First-principles data

When U2Fe2Sn in P4/mbm is calculated with r²SCAN (remark: doubtful: the average over energy may be far from the value at the Fermi level itself, and can even change the other way), the density of states within about 0.4 eV of the Fermi level is 1.191 states/eV per atom.
We ran GGA-PBEsol on Hf2ZrTiN4(11-20) in P3m1 (7.7 Å film) and found that its surface energy is 2.81 J/m2.
We ran HSE on a neutral O monovacancy (6-fold site) in Sr2CrTaO6 in I4/m (30-atom cell, from the pure elements) (remark: not the ground state; doubtful: it includes the strain energy of another functional's geometry) and found that its formation energy is 5.93 eV.
When paramelaconite (Cu4O3) is calculated with HSE12, the largest spin moment on one atom is 0.758 μB. When it is measured, the ordered moment is 0.46 μB (for Cu, on Cu²⁺, the only magnetic site, by neutron diffraction, on a natural single crystal).
When AgCuAl2Te4 in I-42m is calculated with GGA-PBEsol, the mean electron effective mass is 0.09 m_e.
When the (10-11) surface of La2Pd6Al in R-3m (9.6 Å film) is calculated with GGA-PBEsol, the density of states within about 0.2 eV of the Fermi level is 0.365 states/eV per atom.
When Ag4CuAl3(110) in P2/m (12.3 Å film) is calculated with MACE-MPA-0 (machine-learned potential), the surface energy is 0.72 J/m2.
When a neutral C monovacancy in NpB2C in R-3m (24-atom cell, from the pure elements) is calculated with r²SCAN (remark: doubtful: it includes the strain energy of another functional's geometry), the formation energy is 1.50 eV.
When a (110) film of GdPtSi (about 7 Å thick, with Au for the outermost Pt) is calculated with HSEsol, the density of states within about 0.2 eV of the Fermi level is 0.480 states/eV per atom, the spin polarisation near the Fermi level is 7.42 % and the largest spin moment on one atom is 7.177 μB.
We ran r²SCAN on MgRuAs in Pnma and found that its lattice constant a is 6.637 Å, its lattice constant b is 4.058 Å and its lattice constant c is 7.176 Å.
When the (11-20) surface of BaPtTeO6 in P312 (10.5 Å film) is calculated with DFT-LDA (remark: doubtful: the cells may differ in a second way, such as a distortion that only some of them made, so their differences needn't come from the stated change), the electron affinity is 5.05 eV.
We ran PET-OMAD-S (machine-learned potential) on substitutional Hg on the In site in InSeS in P21/c (1 in 8) and found that its substitution energy is 1.56 eV.
When substitutional Al on the Sn site in SnGeO4 in Cmmm (12.5% Al) is calculated with GGA-PBEsol, the computed widest gap near the Fermi level is 1.227 eV and the computed gap between filled and empty levels is 0.000 eV.
We ran MS-B86bl on the (001) surface of Au2Al in Pnma (4.4 Å film) and found that its computed band gap is 0.00 eV. Experiment gives bulk Au2Al (phase not stated) a band gap of 0 eV (metallic, no gap).
We ran HSE06+D3(BJ) on a sheet of GaAlSe3 in C2/m (1 layer) and found that its computed band gap is 2.72 eV.
When RhCo6Pd in Amm2 is calculated with GGA-PBEsol, the net magnetic moment is 1.39 μB/atom.
When CaNi3Cu2 in Cmmm is calculated with GGA-PBEsol, the density of states within about 0.4 eV of the Fermi level is 0.968 states/eV per atom.
When Ra2AuO3 in Immm is calculated with MGGAC, the density of states within about 0.2 eV of the Fermi level is 0.074 states/eV per atom.
We ran GGA-PBEsol on Pt4Ni5(100) in I4/mmm (7.8 Å film) and found that its net magnetic moment is 0.58 μB/atom.
When Al substituting for Sn in ZrRu2Sn in Fm-3m (1 in 8) is calculated with SevenNet-l3i5 (machine-learned potential), the substitution energy is -0.47 eV.
We ran HSE on Ra4Mg4SbP3H4 in P3m1 and found that its density is 5.338 g/cm³, its mean distance to the nearest neighbour is 2.282 Å, its lattice constant a is 9.074 Å, its lattice constant c is 5.322 Å, its mean distance from P to its 3 nearest neighbours is 2.606 Å and its mean distance from Sb to its 3 nearest neighbours is 2.814 Å.
When SrCa2LaIr in P4/mmm is calculated with GGA-PBEsol, the density of states within about 0.4 eV of the Fermi level is 0.724 states/eV per atom, the shear modulus (Hill average) is 19.50 GPa, the Young's modulus (Hill average) is 49.72 GPa, the elastic constant C11 is 62.86 GPa, the elastic constant C12 is 14.46 GPa and the elastic constant C13 is 20.19 GPa.
When a neutral O vacancy in CaWO4 in C2/c (24-atom cell) is calculated with GW (G0W0 from r²SCAN) (remark: doubtful), the computed widest gap near the Fermi level is 3.485 eV.
When TaNi2Zn in P4/mmm is calculated with PET-OMat-S (machine-learned potential), the volume is 13.2 Å³/atom.